DFT results

* MnCo$_{2}$Al (P4/mmm, no. 123): DFT-PBEsol enthalpy of formation -0.33 eV/atom [experiment: MnCo2Al (alloy, Pm-3m): formation enthalpy -0.2861 eV/atom (298 K, high-temperature direct synthesis calorimetry)]
* Ni5Co2Pt4 (Cm): DFT-r2SCAN enthalpy of formation -0.09 eV/atom
* SiGeSb2Se6 (R-3), R-3 order with 0% unlike pairs: MACE-MPA-0+D3(BJ) (machine-learned potential) enthalpy of formation -0.30 eV/atom
* ScCd3AlO6 (R3m): DFT-PBEsol enthalpy of formation -2.00 eV/atom
* beta-SrGeP$_{2}$O$_{8}$: SOGGA11 enthalpy of formation -2.12 eV/atom
* TaW$_{3}$Ir$_{2}$ (Cmmm, no. 65): optPBE-vdW enthalpy of formation -0.20 eV/atom
* HfPtIn$_{5}$ (P4/mmm, no. 123): PET-OMat-S (machine-learned potential) enthalpy of formation -0.19 eV/atom
* VSn$_{2}$PtSe$_{8}$ (P3m1, no. 156): MS-PBEl (remark: doubtful: it includes the strain energy of another functional's geometry) enthalpy of formation -0.35 eV/atom
* Ti$_{5}$AlC$_{2}$ (P$\bar{6}$m2, no. 187): DFT-r2SCAN enthalpy of formation -0.68 eV/atom
* Ag$_{3}$SO$_{4}$F (P$\bar{4}$3m, no. 215): PBEsol+D3(BJ) (remark: doubtful: it includes the strain energy of another functional's geometry) enthalpy of formation -0.81 eV/atom
* Ge3Si13 (R3m): PET-OMat-S (machine-learned potential) enthalpy of formation 0.01 eV/atom
* Ag$_{12}$Sn$_{3}$Au (Fmm2, no. 42): DFT-HSE06 enthalpy of formation -0.03 eV/atom
* AgCuF$_{3}$ (Pm$\bar{3}$m, no. 221): DFT-r2SCAN enthalpy of formation -1.51 eV/atom
* Pt$_{3}$AgAu (Cm, no. 8), Cm ordered phase: DFT-r2SCAN enthalpy of formation -0.01 eV/atom
* Re8Ge (I4/mmm): DFT-PBEsol enthalpy of formation 0.11 eV/atom
* Ca$_{3}$AsClBr$_{2}$ (P4/mmm, no. 123): SevenNet-0+D3(BJ) (machine-learned potential) enthalpy of formation -2.05 eV/atom
* In6PN2Sb3 (Cm): N12 enthalpy of formation 0.31 eV/atom
* CoPd5Si3 (I-4m2): DFT-r2SCAN enthalpy of formation -0.54 eV/atom
* MoRu$_{5}$Si$_{4}$ (P4/mmm, no. 123): MACE-MPA-0 (machine-learned potential) enthalpy of formation -0.53 eV/atom
* LuNiSi (I41md): DFT-PBEsol enthalpy of formation -0.82 eV/atom
* Ga4GeSb2Se (I-42m): vdW-DF2 enthalpy of formation -0.24 eV/atom
* InAg$_{2}$Sn$_{4}$ (C2/m, no. 12): rev-vdW-DF2 enthalpy of formation 0.09 eV/atom
* Pd$_{2}$AuCuSn$_{4}$ (P$\bar{3}$m1, no. 164): LAK (remark: doubtful: it includes the strain energy of another functional's geometry) enthalpy of formation -0.12 eV/atom
* LiC2O2 (C2/m): DFT-PBEsol enthalpy of formation -1.12 eV/atom
* full-Heusler YPd$_{2}$Sb: MACE-MPA-0 (machine-learned potential) enthalpy of formation -0.86 eV/atom
* ordered Cd$_{0.5}$Hg$_{0.25}$Zn$_{0.25}$Se (Ima2, no. 46): DFT-HSE06 enthalpy of formation -0.66 eV/atom
* ordered Mg$_{0.25}$Zn$_{0.75}$Se$_{0.5}$Te$_{0.5}$ (P3m1, no. 156): DFT-PBEsol enthalpy of formation -0.58 eV/atom
* C$_{17}$H$_{15}$NO$_{4}$ (P1, no. 1): rVV10 (remark: doubtful: the cell isn't fully relaxed) enthalpy of formation -0.20 eV/atom
* Ba2ZrSTe2Se (Immm): DFT-PBEsol enthalpy of formation -1.69 eV/atom
* ZrTi$_{2}$SeS$_{5}$ (Cm, no. 8): r2SCAN+rVV10 enthalpy of formation -1.61 eV/atom
* PbZnTe$_{2}$ (P4/mmm, no. 123): DFT-r2SCAN enthalpy of formation 0.02 eV/atom
* CdNi$_{2}$Al (P4/mmm, no. 123): r2SCAN+rVV10 enthalpy of formation -0.33 eV/atom